First-principles data

compound & symmetry & system & functional & calculated lowest direct band-gap energy E$_{dir}$ [eV] & experiment \\
\hline
AlB$_{3}$N$_{4}$ & Pmm2 & - & HSE06@PBE & 4.269 & - \\
Zn$_{2}$SSe & P3m1 & 0.5 GPa & GLLB-SC & 2.779 & - \\
LaCsS$_{2}$ & R$\bar{3}$m & +1.5% [0001]/[1$\bar{1}$00] shear strain & PBE+D3 & 2.671 & - \\
Ge$_{2}$Si$_{3}$C$_{5}$ & R3m & - & PBEsol & 2.027 & - \\
ZnMgSi$_{2}$N$_{4}$ & P2$_{1}$ & uniaxial [001] strain of -4.5%, laterally clamped & HSE06@PBE & 5.536 & - \\
BiSb$_{3}$S$_{6}$ & - & sheet, -0.8% in-plane biaxial strain & GLLB-SC & 1.694 & - \\
InTe (indium(II) telluride) & P$\bar{6}$m2 & 1.5 GPa & HSE06@PBE & 0.868 & InTe (I4/mcm) at ambient pressure: band gap 0.22 eV (polycrystal, optical absorption) \\
GeSi$_{3}$O$_{8}$ & C2/m & +2.25% (010) biaxial strain, out-of-plane dimension fixed & HSE06 & 5.124 & - \\